DFT results

r²SCAN+rVV10 gives monoclinic Ga$_5$P$_3$Se$_3$ (space group No. 7) a volume of 22.1 Å³ per atom.
r²SCAN predicts that MgScAlTiO6 (space group R3) has a volume of 10.1 Å³ per atom.
r²SCAN gives TiW6Re3 (space group P4/mmm) a volume of 15.5 Å³ per atom.
r²SCAN gives CuScS2 (space group P3m1) a volume of 18.1 Å³ per atom. Experimentally, it has a volume of 18.40 Å³/atom (diffraction).
r²SCANh predicts that monoclinic Ca$_2$FeOsO$_6$ (space group No. 14) has a volume of 11.4 Å³ per atom.
r²SCAN predicts that cubic Be$_2$Ge (space group No. 225) has a volume of 12.8 Å³ per atom.
r²SCAN predicts that La9BiP6S2 (space group P2/m) has a volume of 28.2 Å³ per atom.
r²SCAN predicts that hexagonal CsB$_2$C$_{12}$ (space group No. 175) has a volume of 16.0 Å³ per atom.
r²SCAN predicts that tetragonal BaSiAt (space group No. 82) has a volume of 44.3 Å³ per atom.
r²SCAN gives Ag2Cd2GaAsSe6 (space group Cm) a volume of 26.4 Å³ per atom.
r²SCAN gives rhombohedral ZnBe$_4$Te$_5$ (space group No. 160) a volume of 23.8 Å³ per atom.
r²SCAN+rVV10 predicts that Rb2BaGeTe4 (space group P1, no. 1) has a volume of 39.5 Å³ per atom.
r²SCAN+rVV10 gives Pd6TeO8 (space group Fm-3m) a volume of 14.6 Å³ per atom.
r²SCAN predicts that AuTaO3 (space group C2/m) has a volume of 14.9 Å³ per atom.
r²SCAN gives orthorhombic PtCuSi (space group No. 62) a volume of 14.4 Å³ per atom.
r²SCAN gives rhombohedral Bi$_4$CuGeIr$_7$Te$_3$Se$_8$ (space group No. 146) a volume of 20.9 Å³ per atom.